Mg2Sc6O in Fm-3m
functional: HSEsol
Hill-averaged Poisson ratio: 0.211
longitudinal sound velocity v_l (polycrystalline): 6.627 km/s
transverse acoustic velocity v_T in polycrystalline form: 4.011 km/s
Θ_D (elastic): 482.9 K

calcium dichloride in Fm-3m
functional: HSE
theoretical smallest direct gap: 6.269 eV
lab value: CaCl2 (Pnnm): band gap 10.5 eV (single crystal, XPS and quantum yield)

antimony sulfide bromide in C2/m
functional: r2SCAN+D3(BJ)
volume per atom: 27 Å³/atom
lab value: SbSBr (Pnma): volume 26.18 Å³/atom (diffraction)

NbMo7 in P4/mmm
functional: GGA-PBEsol
DOS near E_F (about ±0.2 eV): 0.521 states/eV per atom
shear modulus (VRH average): 114.0 GPa
E_VRH: 299.4 GPa
elastic constant C11: 413.5 GPa
elastic constant C12: 228.3 GPa
elastic constant C13: 162.7 GPa

Cd4HgSeTe4 in I-4
functional: HSE
ΔE_f: -0.6 eV per atom

CdMn2SnO6 in R3, on the lattice of ZnMn2SnO6
functional: GGA-PBEsol
net magnetization: 0.8 μB/atom

CaSeS in Cmcm
functional: r2SCAN+D3(BJ)
theoretical energy band gap: 0.5 eV

Au3In4 in R-3m
functional: MACE-MPA-0 (machine-learned potential)
volume per atom: 24 Å³/atom

Nb4Ni in Fmmm, at 12 GPa
functional: optB86b-vdW
DOS near E_F (about ±0.2 eV): 0.916 states/eV per atom

SrCa2O3 in P-3m1, at 12 GPa
functional: DFT-LDA
volume per atom: 13 Å³/atom

FePdNi4 in F-43m
functional: GGA-PBEsol
remark: without LO-TO splitting
highest optical phonon frequency at Γ: 444 1/cm

MoAg2Cu in I4/mmm
functional: GGA-PBEsol
elastic constant C13: 153.3 GPa
elastic constant C33: 213.4 GPa
elastic constant C44: 86.71 GPa
Drude plasma energy ħω_p averaged over directions: 3.248 eV
intraband plasma energy for polarisation parallel to the basal plane: 3.336 eV
Drude ħω_p (c-axis component): 3.062 eV